When UNi₅ in P6/mmm (no spin) is calculated with r²SCAN, the formation energy per atom is -0.17 eV/atom. When UNi5 (F-43m) is measured, the formation enthalpy is -237.2 kJ/mol, or -0.4098 eV/atom (295 K, solution calorimetry in liquid aluminium).
When K₂Rh₅B₄ in Fmmm is calculated with r²SCAN, the formation energy per atom is -0.26 eV/atom.